[r2SCAN] CrRu4 (I4/m): volume = 13.2 Å³ per atom
[HSE06] Au4CoSn2S7 (C2) (remark: not the ground state): calculated band gap = 2.32 eV
[HSE06] Ag2GeS3 (Cmc2_1), -2.4% [010] uniaxial strain: calculated band gap = 1.76 eV [expt.: unstrained Ag2GeS3 (Cmc21): band gap 2.04 eV (powder, UV-vis diffuse reflectance)]
[SevenNet-0 (machine-learned potential)] SnZn3 (Pm-3m), with the lattice vectors of SnNi3: bulk modulus = 203 GPa
[revM06] POF (P2_1), +3.6% [001] uniaxial strain, lateral dimensions fixed: calculated smallest direct gap = 7.407 eV
[PET-MAD-S 1.6 (machine-learned potential)] Pd2Pt6Ga (Imm2): lowest optical phonon at the zone centre (negative if imaginary) = 83.17 cm⁻¹
[PET-OMat-S (machine-learned potential)] CoNi5 (C2/m), +1% biaxial strain in the (001) plane: energy relative to the unstrained cell = 2.735 meV/atom, mean in-plane stress, positive in tension = 3.968 GPa
[HSE06] RaAs2O6 (P-31m): volume = 14.0 Å³ per atom
[PBEsol] Ni4Ru5Cu (P4/mmm): lowest optical phonon at the zone centre (negative if imaginary) = 67.98 cm⁻¹
[HSE06] In7GaP2As6 (Pmm2), +2% biaxial strain in the (001) plane, other dimensions held: calculated smallest direct gap = 0.387 eV
[PBEsol] Al5As4Sb (I-4): formation energy = -0.36 eV per atom
[HSE06] stishovite (SiO2) (P42/mnm): formation energy = -2.80 eV per atom [expt.: formation enthalpy -874.4 kJ/mol (stishovite, 298 K)]